DFT results

According to HSE06@PBE, MgGeN2 in R-3m ((0001) plane strained biaxially by +1%) has a calculated bandgap of 3.5 eV. In experiments on MgGeN2 (Pna21), the band gap is 4.28 eV (film, optical transmittance).
According to DFT-PBEsol, TiTa2AlC2 in P3m1 has a D(E) averaged from about 0.4 eV below to about 0.4 eV above E_F of 0.332 states/eV per atom.
According to SCAN, a sheet of PdPtSe2S2 (+1.5% uniaxial strain along a shortest lattice vector) has an ionization potential (IP) of 5.6 eV.
At the DFT-PBEsol level, a sheet of HfZrN2Br2 (+6% uniaxial strain in its plane, at right angles to a shortest lattice vector) shows a directionally averaged hole effective mass (harmonic mean) of 1.493 m_e, a strain energy of 26.55 meV/atom and an in-plane uniaxial stress (+ tensile, − compressive) of 7.476 N/m.